Compound & Space group & System & Method & Remark & Result & experiment \\
\hline
Mo$_2$W$_5$Ta$_5$ & C2/m, #12 & - & r2SCAN meta-GGA & - & total magnetic moment per atom 0.00 μB per atom & - \\
Al$_2$Ge$_2$O$_7$ & C2/c, #15 & - & HSE06 hybrid DFT & - & calculated min. direct gap 5.62 eV; calculated fundamental gap including spin–orbit effects 5.62 eV & - \\
SnInCuSe$_4$ & I-4, #82 & - & HSE06 hybrid DFT & - & calculated min. direct gap 1.31 eV & - \\
MnP-type ZrTe & - & - & Meep, on r2SCAN & - & wire-grid polarizer extinction ratio at 365 nm 24.5 dB; wire grid polarizer transmission (365 nm) 66 % & - \\
MgGeAs2 & I-42d & - & AMSET without the carriers' screening of phonons (r2SCAN's bands fitted to HSE06's, with spin-orbit coupling) & - & Seebeck coefficient calculated with AMSET at 600 K and an electron concentration of 10¹⁹ cm⁻³ -179 uV/K; electron POP scattering rate at 600 K (undoped crystal) 18.2 per ps; relative contribution of polar optical phonons to electron scattering in the pure crystal at 600 K 90 %; n-type electrical conductivity from AMSET at a carrier density of 10¹⁹ cm⁻³ and T = 600 K 394 S/cm & - \\
Be$_2$Co$_3$Lu & P6/mmm, #191 & (21-30) facet & r2SCAN meta-GGA & - & work function Φ 3.70 eV & - \\
Al$_2$BeSiN$_4$ & Pmn2$_1$, #31 & - & r2SCAN meta-GGA & - & r2SCAN electronic dielectric constant 4.23 & - \\
Y4O4S3 & Amm2 & - & r2SCAN with independent particles and HSE06's gap, where absorption reaches 1 per μm & 0.66 eV above the gap & absorption onset (α = 1 μm⁻¹) 3.79 eV & - \\
AgZn2InTe4 & I-4 & - & HSE06+D3 & - & formation energy -0.41 eV per atom & - \\
Cd$_4$CaTe$_5$ & I-4m2, #119 & - & r2SCAN+rVV10 & - & total magnetic moment per atom 0.00 μB per atom & - \\
In$_3$Au$_3$Ca & Pmmn, #59 & - & r2SCAN meta-GGA & - & formation energy -0.51 eV per atom & - \\
Ga$_2$SrSb$_2$ & P2/m, #10 & - & r2SCAN meta-GGA & - & V/N 29.5 A^3/atom & - \\
V$_2$Zr$_2$C$_3$ & C2/m, #12 & - & r2SCAN meta-GGA & - & total magnetic moment per atom 0.00 μB per atom & - \\
Ca3Ga2N4 & C2/c & - & derived from first-order quasi-harmonic phonons in HSE06 (with r2SCAN's k-mesh correction) & - & thermoelastic relaxation strength Δ$_{TE}$ (HSE06, T = 300 K) 12.58 parts per thousand & - \\
rock-salt YS & Fm-3m & - & r2SCAN+rVV10 & - & bulk modulus K 103 GPa & bulk modulus = 93 GPa \\
PtTe & R-3m, #166 & - & rev-vdW-DF2 & - & calculated VBM–CBM gap 0.00 eV & band gap = 0 eV (a metal, no gap) \\
ZrSe$_2$S & P2$_1$/m, #11 & - & r2SCAN+rVV10 & - & shear modulus 23 GPa; tensile modulus 59 GPa & - \\
GaGeI & Cmcm, #63 & temperature: 300, grain: 20, mass of: I, mass: 300.0 & Boltzmann equation in r2SCAN+rVV10, with I's mass set to 300 & - & wave-like tunneling fraction of the lattice thermal conductivity at 300 K from the Boltzmann transport equation in r2SCAN with the mass of one element altered 0.91 %; four-phonon scattering fraction for heat-carrying modes at 300 K from the Boltzmann transport equation with r2SCAN and an altered atomic mass for one element 17.7 %; mean free path Λ$_{50}$ at which the normalized cumulative κ$_{lat}$ reaches 0.5 (r²SCAN BTE, one element's mass modified, T = 300 K) 26.6 nm; κ$_{ph}$,a (300 K, r2SCAN BTE, modified mass for one atomic species) 8.85 W/(m K); κ$_L$ along b at 300 K (r2SCAN, phonon BTE, modified mass for one element) 0.57 W/(m K); κ$_{ph}$ ∥ c (300 K, phonon BTE, DFT-r2SCAN, modified mass for one element) 5.10 W/(m K) & - \\
Mo$_3$KS$_3$ & P6$_3$/m, #176 & wavelength: 633, thickness: 10 & r2SCAN+rVV10 & - & smallest eigenvalue of the plasma frequency tensor 0.04 eV; second-largest principal plasma energy ħω_p as a fraction of the largest 0.01; width of the transparency window above the lowest plasmon 1.18 eV; optical reflectance for 633 nm light 34 %; −ε$_1$/ε$_2$ at 633 nm 0.00; color coordinate L* 67 & - \\
Rh$_2$Sr$_3$ & R-3, #148 & - & r2SCAN meta-GGA & - & shear modulus 15 GPa; tensile modulus 38 GPa & - \\
Ca$_3$Si$_9$B$_{36}$C & R3m, #160 & - & r2SCAN meta-GGA & - & d$_h$ 0.0 pC/N; lowest eigenvalue of the piezoelectric strain tensor d$_{3jk}$ (field along polar axis 3) 0.0 pC/N; highest piezoelectric charge constant in shear 0.1 pC/N; maximum thickness-shear electromechanical coupling coefficient k² 0.0 % & - \\
Bi$_2$CaO$_6$ & P-31m, #162 & - & a model fitted to full electron-phonon transport (PBEsol, on bands fitted to HSE06's) & - & optimal orientation-averaged n-type S²σ from a model fitted to full e-ph matrix elements 3.1 μW/(cm K²) & - \\
Be$_3$CdSe$_4$ & R3m, #160 & (11-20) facet & r2SCAN meta-GGA & - & ionization potential (IP) 5.73 eV & - \\
stillwellite-type BaBAsO$_5$ & - & - & r2SCAN meta-GGA & - & largest principal value of the r2SCAN BTE lattice thermal conductivity tensor at 300 K 2.76 W/(m K) & - \\